At the r²SCAN level, InGa₅AsBi₅ (P3m1) shows a computed band gap of 0.00 eV.

According to PBEsol, SrGa₂As₂ (P6₃/mmc) has a volume of 24.0 Å³ per atom.

At the HSE06 level, PuSi (Fm3̄m) (remark: not the ground state) shows a volume of 25.4 Å³ per atom. In experiments on PuSi (Pnma), the volume is 21.85 Å³/atom (diffraction).

According to PET-OMat-S+D3(BJ) (machine-learned potential), WCl6 (R-3) (at 1.5 GPa) has a volume of 23.5 Å³ per atom. When WCl6 (R-3) at ambient pressure is measured, the volume is 25.50 Å³/atom (diffraction).

According to r2SCAN+D3(BJ), Hf₄ZrS₉Te (P3m1) (-1% (0001) biaxial strain) has a density of states within about 0.4 eV of the Fermi level of 0.161 states/eV per atom, an energy relative to the unstrained cell of 2.424 meV/atom and a mean in-plane stress, positive in tension of -1.599 GPa.

At the LDA level, SiO₂ (P2₁/c) (remark: doubtful) shows a hole mass (harmonic mean over directions) of 2.790 m_e.

At the GAM level, Ni9AlSn2 (I4/mmm) (I4/mmm order with 67% unlike pairs) shows a computed band gap of 0.00 eV.

At the r²SCAN level, La2Cu2PbSn (P-6m2) (+0.8% biaxial strain in the (0001) plane) shows a density of states within about 0.2 eV of the Fermi level of 0.226 states/eV per atom, an energy relative to the unstrained cell of 1.391 meV/atom and a mean in-plane stress, positive in tension of 1.177 GPa.